Compound & Space group & Case & Method & Remark & Highest zone-center phonon [cm-1] & lab value \\
\hline
RbLi2SbBr6 & R-3 & - & DFT (PBEsol) & without LO-TO splitting & 269 & - \\
TiIr & Cmmm & - & HSE06 hybrid DFT & without LO-TO splitting & 326 & - \\
Ga5P2As2Sb & I-4m2 & - & GFN1-xTB (tight binding) & without LO-TO splitting & 313 & - \\
gallium selenide (GaSe) & P6_3/mmc & lattice parameters set to GaS values & HSE06+D3(BJ) & without LO-TO splitting & 346 & unstrained GaSe (hexagonal layered (beta), P63/mmc): highest zone-centre phonon = 306.4 cm⁻¹ (single crystal, Raman scattering) \\
CaCu2P4 & I4/mmm & - & SevenNet-0 (machine-learned potential) & without LO-TO splitting & 417 & - \\
Ga2Al3P4As & Imm2 & external pressure of 8 GPa & GFN1-xTB (tight binding) & without LO-TO splitting & 471 & - \\
M'-yttrium tantalate & P2/c & [010], [100] shear strain component = +1.5% & PET-MAD-S 1.6 (machine-learned potential) & without LO-TO splitting & 800 & unstrained YTaO4 (M' (modified monoclinic), P2/c): highest zone-centre phonon = 818 cm⁻¹ (powder, Raman-active modes only, Raman spectroscopy) \\
Sn7Si & R3m & - & r2SCAN meta-GGA & without LO-TO splitting & 324 & - \\